DFT results

compound & space group & system & experiment & functional & remark & result \\
\hline
hexagonal WAsBr & P-6m2, #187 & at 4 GPa & - & rev-vdW-DF2 & - & lattice parameter a 3.110 Å; unit-cell edge length c 13.39 Å; D$_{calc}$ 10.03 g cm⁻³; ⟨d$_{NN}$⟩ 2.623 Å; shortest W nearest-neighbour distance 2.595 Å; longest center-to-vertex distance in the W coordination polyhedron 2.651 Å \\
monoclinic Ti$_{2}$SnMoS$_{8}$ & C2/m, #12 & - & - & PET-MAD-S 1.6 (machine-learned potential) & - & cell volume per atom 20.7 Å^3/atom \\
rhombohedral Pb$_{2}$CGe & R3m, #160 & - & - & PBE+D3 & doubtful & average v$_{F}$ 8.209 10⁵ m/s \\
rhombohedral ordered CdS$_{0.4}$Se$_{0.2}$Te$_{0.4}$ & R3m, #160 & -2.25% uniaxial strain parallel to [0001] & - & Stillinger-Weber (force field) & - & energy relative to the unstrained structure 3.709 meV/atom; tension-positive uniaxial stress -1.823 GPa \\
Ge4TeSe3 & R3m & +3.6% uniaxial strain along [0001] & - & DFT (PBE) & - & cell volume per atom 25.6 Å^3/atom \\
MoReS2Se2 & P3m1 & - & - & DFT (PBEsol) & - & electronic DOS in a window of about ±0.2 eV centered on the Fermi energy 0.493 states/eV per atom \\
rhombohedral CuNi & R-3m, #166 & lattice fixed to that of PdNi & - & DFT (PBEsol) & doubtful & electronic DOS in a window of about ±0.2 eV centered on the Fermi energy 1.035 states/eV per atom; spin polarization around the Fermi energy -31.45 % \\
orthorhombic Nb$_{3}$Mo$_{3}$PtAl & Pmm2, #25 & under biaxial strain of -1.5% in the (100) plane & - & DFT (PBEsol) & - & longest center-to-vertex distance in the Nb coordination polyhedron 3.094 Å; lattice strain Δd/d$_{0}$ of the (100) planes 0.933 % \\
ZrSnO4 & P-4m2 & - & - & GW (G₀W₀@PBE) & - & calculated direct band gap 2.933 eV \\
tetragonal Ba$_{3}$HfSn$_{2}$O$_{9}$ & P4/mmm, #123 & +0.5% uniaxial strain parallel to [110] & - & DFT (PBEsol) & - & cell volume per atom 14.1 Å^3/atom \\
hexagonal Al$_{2}$B$_{2}$Sb$_{3}$P & P-6m2, #187 & - & - & r2SCAN+D3(BJ) & doubtful: it relaxed to a cell whose proportions differ from the given one's by over 8% & electronic DOS in a window of about ±0.2 eV centered on the Fermi energy 0.363 states/eV per atom \\
orthorhombic ordered Mg$_{0.5}$Zn$_{0.5}$Se$_{0.5}$Te$_{0.5}$ & Pmm2, #25 & - & - & PET-OMat-S (machine-learned potential) & - & cell volume per atom 28.5 Å^3/atom \\
tetragonal TiWNi$_{2}$ & P4/mmm, #123 & - & - & revPBE & - & electronic DOS in a window of about ±0.2 eV centered on the Fermi energy 0.968 states/eV per atom; average v$_{F}$ 2.888 10⁵ m/s \\
trigonal Hf$_{3}$S$_{4}$Se$_{2}$ & P-3m1, #164 & +2.25% [0001]/[1-100] shear strain & - & SevenNet-l3i5+D3(BJ) (machine-learned potential) & - & energy relative to the unstrained structure 0.558 meV/atom; shear stress τ 0.356 GPa \\
orthorhombic HfMgZn$_{4}$ & Pmma, #51 & under biaxial strain of -0.75% in the (001) plane & - & PET-MAD-S 1.6 (machine-learned potential) & - & cell volume per atom 15.9 Å^3/atom \\
rutile SnO$_{2}$ & - & under uniaxial strain of +3% in the [001] direction, other dimensions fixed & unstrained SnO2 (rutile, P42/mnm): highest zone-centre phonon 779.5 cm⁻¹ (powder, 80 K, Raman spectroscopy) & DFT-LDA & without LO-TO splitting & maximum zone-center phonon frequency (no LO-TO splitting) 713 1/cm \\
MoSSe & - & atomically thin sheet, +4.8% in-plane biaxial strain & - & DFT (PBEsol) & without LO-TO splitting & maximum zone-center phonon frequency (no LO-TO splitting) 416 1/cm \\
TaW & Cmmm & -0.75% uniaxial strain along [001] & - & DFT (PBE) & - & longest center-to-vertex distance in the Ta coordination polyhedron 2.827 Å; mean ε$_{trans}$ 0.290 % \\
orthorhombic ordered NiGe$_{0.5}$Si$_{0.5}$ & Pmc2$_{1}$, #26 & +0.75% [001]/[010] shear strain & - & DFT-LDA & - & ⟨d$_{NN}$⟩ 2.273 Å; shortest Si nearest-neighbour distance 2.245 Å; longest center-to-vertex distance in the Si coordination polyhedron 2.739 Å \\
RuCoNiGe6 & Imm2 & - & - & PET-OMat-S (machine-learned potential) & - & Hill-averaged shear modulus G$_{H}$ 30.57 GPa; Young's modulus (Voigt–Reuss–Hill average) 84.33 GPa \\
ordered InSe$_{0.5}$S$_{0.5}$ & - & atomically thin sheet, uniaxially strained in-plane by +2%, normal to a shortest lattice vector & - & MACE-MPA-0 (machine-learned potential) & - & energy relative to the unstrained structure 2.248 meV/atom; 2D uniaxial stress σ (positive in tension) 1.024 N/m \\
rhombohedral PbHgTe$_{2}$ & R-3m, #166 & - & - & DFT (PBEsol) & - & enthalpy of formation -0.18 eV/atom \\
orthorhombic W$_{2}$MoO$_{9}$ & Cmmm, #65 & +1.5% [100]/[010] shear strain & - & DFT (PBE) & doubtful & average electron effective mass 0.23 mₑ \\
tetragonal WReO$_{6}$ & P4/mmm, #123 & under biaxial strain of -0.75% in the (001) plane & - & DFT (PBE) & - & cell volume per atom 13.5 Å^3/atom \\